Simulation summary

With DFT-PBE, we obtain for HfPdSi [Pnma] (at a pressure of 15 GPa) an a-axis length of 6.423 Å, a cell length b of 3.795 Å, a cell parameter along the c axis of 7.441 Å, a density of 11.46 g/cm³, an average nearest-neighbor distance ⟨dNN⟩ of 2.515 Å and a shortest center-to-vertex distance in the Pd coordination polyhedron of 2.435 Å. Measurements on HfPdSi (Pnma) find a = 6.57, b = 3.874, c = 7.565 Å (diffraction, on the paper's own axes).